{"compound": "cubic lead titanate", "space_group": "Pm-3m", "method": "PET-OMat-S (machine-learned potential)", "volume [Å³/atom]": 12.5, "experiment": "PbTiO3 (P4mm): volume = 12.67 Å³/atom (158 K, diffraction)"}